According to PBEsol, HfTi2C4 (Immm) has a Θ$_{D}$ (elastic) of 637.8 K. At the r²SCAN level, RbCaCl3 (P4/mbm) shows a m$_{e}$* of 0.43 mₑ. At the PBEsol level, CaPdBN (P4/nmm) (+3% equibiaxial strain in (110)) (remark: doubtful) shows an elastic strain energy of 20.95 meV/atom. At the r²SCAN level, NbRu$_{4}$Ge$_{3}$ (I4/mmm) shows a N(E) within ~0.2 eV of E$_{F}$ of 0.841 states/eV per atom. At the PET-OMat-S (machine-learned potential) level, Hf2NbGa2 (P4/mbm) shows a volume of 18.6 A^3/atom. According to rVV10, TiMoS$_{3}$Se (R3m) has a single-crystal elastic constant C33 of 51.19 GPa, a single-crystal elastic constant C44 of 10.42 GPa and an isotropic Poisson ratio (VRH) of 0.276. At the HSEsol level, Ag$_{3}$TlGa$_{2}$Se$_{6}$ (I$\bar{4}$) shows a theoretical band gap of 0.81 eV. According to HSE06, Ag$_{2}$ZnBr$_{2}$I$_{2}$ (P1) has a theoretical band gap of 3.20 eV. According to PBEsol, Mn2Rh5Cu (I4/mmm) (remark: not the ground state) has a volume of 13.0 A^3/atom. According to HSE06, Sr$_{2}$ZnN$_{2}$O$_{8}$ (C2/m) has a ρ of 3.854 g/cm³, an average nearest-neighbor distance ⟨d$_{NN}$⟩ of 1.599 Å, a unit-cell parameter a of 11.50 Å, a lattice constant b of 4.857 Å, a c lattice constant of 6.289 Å and a conventional unit-cell parameter β of 103.3 degrees. At the RPA@r2SCAN level, Li2PtH6 (Fm-3m) shows an enthalpy of formation of -0.33 eV atom⁻¹. According to PBEsol, Hg$_{3}$Mg$_{3}$SSe$_{5}$ (P3m1) has a VRH shear modulus G of 14.05 GPa, an E$_{Hill}$ of 38.57 GPa, a single-crystal elastic constant C11 of 70.79 GPa, a single-crystal elastic constant C12 of 44.14 GPa, a single-crystal elastic constant C13 of 36.76 GPa and a single-crystal elastic constant C33 of 75.31 GPa. At the r2SCAN+D3(BJ) level, AgNCO (P2$_{1}$/m) shows a m$_{e}$* of 1.59 mₑ. At the r²SCAN level, In2GeS (Pmn21) (at 6 GPa) shows a ρ of 6.690 g/cm³, an average nearest-neighbor distance ⟨d$_{NN}$⟩ of 2.677 Å, a shortest S–X distance (X in the first shell) of 2.627 Å, a longest S bond length in the first coordination shell of 2.745 Å and a ΔV/V$_{0}$ of -25.77 %. According to LDA, TiRhCoCd (F$\bar{4}$3m) has a N(E) within ~0.2 eV of E$_{F}$ of 0.324 states/eV per atom and an avg. Fermi velocity v$_{F}$ of 3.262 10⁵ m/s. At the r²SCAN level, LaScPtPdZn$_{4}$ (Amm2) shows an enthalpy of formation of -0.62 eV atom⁻¹. According to HSE06, KAuCdS$_{2}$ (P2/c) has a longest S bond length in the first coordination shell of 2.620 Å. According to PBEsol, TiVWCo$_{9}$ (R3m) has a theoretical band gap of 0.00 eV. At the rev-vdW-DF2 level, NbPtS2TeSe (P1) (P1 order with 60% unlike pairs) shows a N(E) within ~0.4 eV of E$_{F}$ of 0.506 states/eV per atom and an energy relative to the P1 ordering with 80% unlike pairs of 1.431 meV/atom. At the r²SCAN level, Nb$_{4}$Fe$_{5}$Ge (P4/mmm) shows a net spin moment of 0.78 μB per atom. At the r²SCAN level, Zr$_{5}$Cu$_{2}$In (I4/mmm) shows a N(E) within ~0.2 eV of E$_{F}$ of 0.814 states/eV per atom. At the LDA level, Heusler NbCo$_{2}$Al (Fm$\bar{3}$m) shows a net spin moment of 0.38 μB per atom. Experiment gives NbCo2Al (Fm-3m) a saturation moment per atom of 0.3375 μB. At the PBEsol level, VCuTe2 (P21/m) (spins 90° spiral) shows a net spin moment of 0.00 μB per atom. At the r2SCAN+D3(BJ) level, CH$_{7}$N$_{7}$O$_{4}$ (Pc) (+2.4% equibiaxial strain in (001)) shows a volume of 9.1 A^3/atom. In experiments on unstrained CH7N7O4 (Pc), the volume is 9.59 Å³/atom (293 K, diffraction).